Simulation summary

- AuPd<sub>3</sub>As<sub>8</sub> (R-3, #148): DFT-r2SCAN wavelength of the dip in reflectivity 490 nm, reflectivity at the bottom of the spectral dip 56 %
- A15 AuTa<sub>3</sub>: DFT-r2SCAN 5d-projected electron count per Ta site in the occupied bands 4.1, barycentre of the filled part of the Ta 5d band referenced to the Fermi energy -2.35 eV, 5d-projected electron count per Au site in the occupied bands 9.4, barycentre of the filled part of the Au 5d band referenced to the Fermi energy -6.03 eV
- ZnLa<sub>2</sub>S<sub>4</sub> (Pnma, #62): r2SCAN+rVV10 shifted to the HSE06 gap direct-transition absorption onset at α = 1 × 10⁴ cm⁻¹ 3.67 eV, theoretical absorption threshold measured from the band-gap energy 0.09 eV, direct-transition absorption onset at α = 10 × 10⁴ cm⁻¹ 4.04 eV, α at 589 nm (direct transitions only) 0.00 per μm, η<sub>max</sub> of an ideal 0.5 μm thick solar cell (direct transitions only) 0.6 %
- AmCs<sub>2</sub>Br<sub>6</sub> (P-3m1, #164): r2SCAN+rVV10 Am local moment 5.36 μ_B
- CoSbS (cobalt antimony sulfide) (P2<sub>1</sub>3, #198): DFT-HSE06 theoretical minimum direct energy gap 1.59 eV, theoretical electronic band gap E<sub>g</sub> with SOC included 1.33 eV, theoretical SOC-corrected minimum direct gap 1.56 eV [lab value: CoSbS (Pbca): band gap = 0.69 eV (thermal gap from high-temperature resistivity, Arrhenius fit of resistivity), optical gap = 0.62 eV (roughly, below 200 K, by extrapolating the optical absorption edge, on a single crystal)]
- ZnRu<sub>2</sub>Ge (Fm-3m, #225): DFT-r2SCAN wavelength of the dip in reflectivity 630 nm, reflectivity at the bottom of the spectral dip 26 %
- Mg3ZnAl3Ge2 (P-62m): DFT-r2SCAN zinc 3d density of states at the Fermi energy per eV per zinc atom 0.016, aluminum 3p density of states at the Fermi energy per eV per aluminum atom 0.20, germanium 4s density of states at the Fermi energy per eV per germanium atom 0.033, germanium 4p density of states at the Fermi energy per eV per germanium atom 0.22
- GaRuNi<sub>2</sub>Sc<sub>4</sub> (R-3m, #166): DFT-r2SCAN magnetic moment 0.09 μ_B/atom
- Au<sub>4</sub>MgLa<sub>2</sub>Ge<sub>3</sub> (P-4m2, #115): DFT-r2SCAN reflectance at a wavelength of 450 nm 52 %, reflectance at a wavelength of 550 nm 52 %, reflectance at a wavelength of 633 nm 52 %, reflectance at a wavelength of 650 nm 53 %
- Ni<sub>2</sub>Mg (P6<sub>3</sub>/mmc, #194): DFT-r2SCAN magnetic moment 0.24 μ_B/atom
- SnK<sub>2</sub>Se<sub>3</sub> (P-1, #2): DFT-HSE06 theoretical minimum direct energy gap 2.61 eV, theoretical electronic band gap E<sub>g</sub> with SOC included 2.55 eV, theoretical SOC-corrected minimum direct gap 2.55 eV
- Cs4Th3PuS8 (R-3m): r2SCAN+rVV10 density of states at the Fermi level with spin-orbit coupling 0.47 per eV per atom
- Ag8Ga2Al3 (C2/m): DFT-r2SCAN average QTAIM charge of Ag -0.40 e, average QTAIM charge of Ga 0.08 e, average QTAIM charge of Al 1.02 e
- SnSr<sub>2</sub>Se<sub>4</sub> (Ama2, #40): r2SCAN+rVV10 distance to the convex hull 13 meV atom⁻¹, E<sub>coh</sub> 4.14 eV per atom, calculated density 4.81 g cm⁻³, spin-orbit-corrected formation energy per atom -1.539 eV per atom
- Ga<sub>4</sub>RhCo<sub>2</sub> (I4/mmm, #139): DFT-r2SCAN magnetic moment 0.00 μ_B/atom
- SrCsPS<sub>4</sub> (P2<sub>1</sub>/m, #11): r2SCAN+rVV10 energy offset between the first and second valence bands 0.10 eV
- Zn<sub>3</sub>RhLa<sub>2</sub>Ge<sub>4</sub> (P-4m2, #115): DFT-r2SCAN calculated density 7.43 g cm⁻³
- AgGdBaSeS<sub>2</sub> (Cmcm, #63): DFT-HSE06 theoretical minimum direct energy gap 2.52 eV
- Mg3InGa3 (C2/m): DFT-r2SCAN perceptual lightness L* 88, a* (CIELAB colour) -1, colour coordinate b* -2, chroma C* 2
- beta′-CdAg: DFT-r2SCAN silver 4d density of states at the Fermi energy per eV per silver atom 0.028, cadmium 4d density of states at the Fermi energy per eV per cadmium atom 0.005
- AgCs<sub>2</sub>Br<sub>7</sub> (I4/mmm, #139): r2SCAN + SOC VB spin splitting 0.00 meV, linear-in-k valence-band spin-splitting parameter 0.00 eV Å, spin-splitting energy ΔE (CB) 0.00 meV, conduction-band spin-splitting constant α 0.00 eV Å
- Cr<sub>3</sub>VTa<sub>2</sub> (R-3m, #166): DFT-r2SCAN DOS(E<sub>F</sub>) 0.56 per eV per atom
- AgCuMgLa (F-43m, #216): DFT-r2SCAN perceptual lightness L* 80, a* (CIELAB colour) 1, colour coordinate b* 10, chroma C* 10
- CuC<sub>10</sub>N<sub>2</sub>H<sub>6</sub>I<sub>4</sub>Cl<sub>2</sub> (P-1, #2): r2SCAN+rVV10 d<sub>NN</sub>(C–H) 1.08 Å, d<sub>NN</sub>(C–N) 1.33 Å, shortest C–C distance 1.38 Å, d<sub>NN</sub>(Cu–N) 1.96 Å, d<sub>NN</sub>(C–I) 2.09 Å, d<sub>NN</sub>(Cu–Cl) 2.30 Å
- double perovskite ErNaCs<sub>2</sub>Cl<sub>6</sub>: GW (G0W0@r2SCAN) (remark: 4f levels left out) theoretical E<sub>g</sub> 8.67 eV
- C<sub>14</sub>H<sub>14</sub>CoN<sub>2</sub>O<sub>4</sub> (P-1, #2): r2SCAN+rVV10 elastic constant C<sub>24</sub> 9.7 GPa, elastic constant C<sub>25</sub> -4.0 GPa, elastic constant C<sub>26</sub> 5.0 GPa, elastic constant C<sub>34</sub> 33.5 GPa, elastic constant C<sub>35</sub> -21.3 GPa, elastic constant C<sub>36</sub> -12.9 GPa
- C<sub>18</sub>H<sub>12</sub>BeN<sub>2</sub>O<sub>2</sub>S<sub>2</sub> (Aea2, #41): r2SCAN+rVV10 principal EFG component V<sub>zz</sub> at the N site -5.38 ×10²¹ V/m², quadrupole asymmetry parameter for nitrogen 0.59, abs(C<sub>Q</sub>) for N 2.66 MHz, position of the highest-frequency peak in the nitrogen NQR spectrum 2.39 MHz, principal EFG component V<sub>zz</sub> at the Be site -0.28 ×10²¹ V/m², quadrupole asymmetry parameter for beryllium 0.13
- GaCuCa (Pnma, #62): DFT-r2SCAN volume 19.3 A^3/atom
- Sn<sub>2</sub>Ge<sub>2</sub>O<sub>7</sub> (P-1, #2): DFT-r2SCAN distance to the convex hull 88 meV atom⁻¹, E<sub>coh</sub> 4.78 eV per atom, calculated density 5.48 g cm⁻³, spin-orbit-corrected formation energy per atom -1.670 eV per atom
- orthorhombic potassium chlorate(VII): DFT-r2SCAN effective electron mass in the b direction 0.59 m₀, electron effective mass along the c axis 0.61 m₀, electron effective mass along a 0.65 m₀
- Sn<sub>2</sub>Sc<sub>2</sub>Y<sub>2</sub>O (I4/mmm, #139): DFT-r2SCAN DOS(E<sub>F</sub>) 0.51 per eV per atom
- RhRu<sub>3</sub>La<sub>2</sub>Si<sub>4</sub> (P-4m2, #115): DFT-r2SCAN principal EFG component V<sub>zz</sub> at the La site -16.2 ×10²¹ V/m², quadrupole asymmetry parameter for lanthanum 0.07, abs(C<sub>Q</sub>) for La 80.6 MHz, position of the highest-frequency peak in the lanthanum NQR spectrum 17.3 MHz, principal EFG component V<sub>zz</sub> at the Rh site 0.76 ×10²¹ V/m², quadrupole asymmetry parameter for rhodium 0.00